DFT results

PBEsol gives cubic perovskite TlMnCl3 [Pm-3m] a spin contribution to the Mn magnetic moment of 4.14 μ_B. As measured, TlMnCl3 (phase not stated) has an ordered moment of 4.7 μB (for Mn, 77 K).
BLYP gives sursassite Mn2Al3Si3O11(OH)3 a spin contribution to the Mn magnetic moment of 4.20 μ_B.
vdW-DF2 predicts that Heusler Ru2MnGa has a spin contribution to the Mn magnetic moment of 2.61 μ_B.
MS2 gives MnI2 (manganese iodide) [P-3m1] a spin contribution to the Mn magnetic moment of 4.50 μ_B. Measurements on it find an ordered moment of 4.6 μB (trigonal, for Mn, 1.3 K).
LAK predicts that hexagonal MnPtGa has a spin contribution to the Mn magnetic moment of 4.14 μ_B.
AM05 gives calcite-type MnCO3 a spin contribution to the Mn magnetic moment of 4.14 μ_B. In experiments on it, the ordered moment is 5 μB (calcite, for Mn).
HSE06+D3 gives Cu2MnAl Heusler alloy [Fm-3m] a spin contribution to the Mn magnetic moment of 4.04 μ_B. As measured, it has an ordered moment of 4 μB (Heusler, for Mn).
r2SCAN+rVV10 gives MnB4 (manganese boride) [P21/c] a spin contribution to the Mn magnetic moment of 0.73 μ_B.
r2SCAN+D4 predicts that spinel MnFe2O4 has a spin contribution to the Mn magnetic moment of 3.67 μ_B and a spin contribution to the Fe magnetic moment of 3.86 μ_B. Experimentally, it has an ordered moment of 4.6 μB (spinel, for Mn, 4.2 K, tetrahedral A-site average, about 81% Mn, rest Fe, neutron diffraction) and an ordered moment of 4.6 μB (spinel, for Fe, 4.2 K, octahedral B site, neutron diffraction).
HSE06 predicts that rutile MnF2 [P42/mnm] has a spin contribution to the Mn magnetic moment of 4.28 μ_B. In experiments on it, the ordered moment is 5.12 μB (for Mn, neutron powder diffraction).
SCAN gives MnPd intermetallic [Pm-3m] a spin contribution to the Mn magnetic moment of 4.10 μ_B. In experiments on MnPd (CuAuI type, P4/mmm), the ordered moment is 4.4 μB (for Mn, 298 K, neutron diffraction).
PBE predicts that Mn2O3 (manganese oxide) [Pbca] has a spin contribution to the Mn magnetic moment of 3.16 μ_B. In experiments on Mn2O3 (Pbca), the ordered moment is 3.1 μB (for Mn, 2 K, neutron powder diffraction).
r2SCAN gives AlB2-type MnB2 [P6/mmm] a spin contribution to the Mn magnetic moment of 2.92 μ_B. In experiments on it, the ordered moment is 2.6 μB (for Mn, 77 K).
r2SCAN with its own U and V predicts that pyrite-type MnSe2 (on the r2SCAN structure) has a spin contribution to the Mn magnetic moment of 4.57 μ_B. Experiment gives MnSe2 (Pa-3) an ordered moment of 5 μB (cubic, for Mn, 4.2 K).
r2SCAN0 predicts that MnTiO3-I has a spin contribution to the Mn magnetic moment of 4.21 μ_B. Experimentally, it has an ordered moment of 4.55 μB (trigonal, for Mn, 4.2 K).
LDA predicts that CaMn2O4 (calcium manganese oxide) [Pbcm] has a spin contribution to the Mn magnetic moment of 2.85 μ_B. In experiments on it, the ordered moment is 3.6 μB (orthorhombic, for Mn, 4.2 K).